TaTe$_{2}$ in Pmma, #51, no spin by r²SCAN+rVV10 => formation energy -0.40 eV/atom
tetradymite (Bi$_{2}$Te$_{2}$S) in R-3m, #166 by HSE06 => calculated band gap 0.78 eV [lab value: band gap = 0.22 eV (polycrystal, from the Seebeck coefficient against temperature)]
NiGaGe in Cmce, #64, no spin by r2SCAN => volume 14.4 Å³/atom
Li2VPO4F2 in P-1 by a learned potential, which relaxed it where DFT didn't => volume, as a learned potential alone relaxes it 9.55 Å³ per atom, formation energy, as a learned potential alone relaxes it -2.831 eV per atom, energy above rivals, as a learned potential alone relaxes it 31 meV per atom
K$_{5}$Na$_{3}$S$_{4}$ in Pm, #6 by HSEsol => calculated band gap 3.47 eV
K2NiF4-type Sr$_{2}$CoO$_{4}$ by r2SCAN => largest atomic moment 1.88 μB, magnetisation 0.26 T, size of the spin polarisation at Fermi level 29 %
Na$_{2}$AgF$_{6}$ in P4$_{2}$/mnm, #136 by r2SCAN => volume 14.4 Å³/atom
Ta2Be3C4 in P63/mmc by r2SCAN => density 8.51 g/cm³, energy above competing phases 283 meV/atom, cohesive energy 6.59 eV/atom, states at Fermi level 0.20 per eV per atom
GeH in P-3m1 by r²SCAN+rVV10 => magnetic moment 0.00 μB/atom
BaFe$_{4}$O$_{7}$ in P1, #1 by r²SCAN+U => volume 13.2 Å³/atom [lab value: BaFe4O7 (P63/m): volume = 13.27 Å³/atom (diffraction)]
Eu3Al2P4 in C2/c by r2SCAN => density 4.97 g/cm³, cohesive energy 4.23 eV/atom, states at Fermi level 0.07 per eV per atom [lab value: Eu3Al2P4 (phase not stated): density = 4.858 g/cm³ (single crystal, 200 K, X-ray density, X-ray diffraction)]
CsLiSnF$_{6}$ in F-43m, #216 by r²SCAN+rVV10 => density 4.21 g/cm³, energy above competing phases 103 meV/atom, cohesive energy 4.19 eV/atom
Ba$_{2}$Cu$_{2}$CoO$_{2}$S$_{2}$ in I4/mmm, #139 by HSE06 => calculated band gap 2.36 eV
spodiosite-type Ca$_{2}$(AsO$_{4}$)Cl by r2SCAN => volume 15.4 Å³/atom [lab value: volume = 15.52 Å³/atom (diffraction)]
Ga$_{4}$SeS$_{5}$ in P1, #1 by DD-RSH-CAM with spin-orbit coupling => calculated band gap 3.02 eV
Sr$_{2}$NiTeO$_{6}$ in P2$_{1}$/c, #14 by r2SCAN => formation energy -2.14 eV/atom
DyIrSn in P-62m, #189 by r2SCAN => density 12.53 g/cm³, energy above competing phases -100 meV/atom, states at Fermi level 0.63 per eV per atom
Ta$_{2}$Co$_{5}$B$_{2}$P in P4/mbm, #127 by r2SCAN => formation energy -0.40 eV/atom
Ba$_{2}$SbI in R-3m, #166 by PBE => volume 46.8 Å³/atom
HfFe$_{2}$Si$_{2}$ in Pbcm, #57 by PBE => bulk modulus 189 GPa
Th$_{2}$Te$_{2}$BrCl$_{3}$ in Cm, #8 by r²SCAN+rVV10 => formation energy -2.00 eV/atom
V$_{2}$TeO$_{6}$ in C2/c, #15 by r²SCAN+rVV10 => volume 11.7 Å³/atom
LiGaSeS in P2$_{1}$/c, #14 by PBE => formation energy -0.94 eV/atom
KNbO2 in P63/mmc by HSEsol => calculated band gap 1.84 eV
Li$_{5}$AlS$_{4}$ in P2$_{1}$/m, #11 by HSE06 => calculated band gap 4.68 eV
LaInSb$_{2}$ in P4/nmm, #129 by r2SCAN => density 6.88 g/cm³, energy above competing phases 193 meV/atom, cohesive energy 3.55 eV/atom, states at Fermi level 0.58 per eV per atom
KGaSnSe$_{4}$ in P2, #3 by r2SCAN => formation energy -0.79 eV/atom
Pb$_{2}$HfTiO$_{6}$ in Pmm2, #25 by HSE06 => volume 13.6 Å³/atom
KZnIr$_{2}$O$_{6}$ in P-31m, #162 by r2SCAN => density 6.28 g/cm³, energy above competing phases 135 meV/atom, cohesive energy 4.45 eV/atom, states at Fermi level 0.44 per eV per atom
ZnAl$_{2}$Te$_{4}$ in C2/m, #12 by r2SCAN => electronic permittivity by r2SCAN 6.81
Mg$_{3}$Fe$_{2}$O$_{4}$(OH)$_{4}$ in P-3m1, #164 by r²SCAN+rVV10 => density 3.15 g/cm³, energy above competing phases 62 meV/atom, cohesive energy 4.72 eV/atom
Ca$_{4}$CoO$_{5}$ in P3m1, #156 by r2SCAN => formation energy -2.75 eV/atom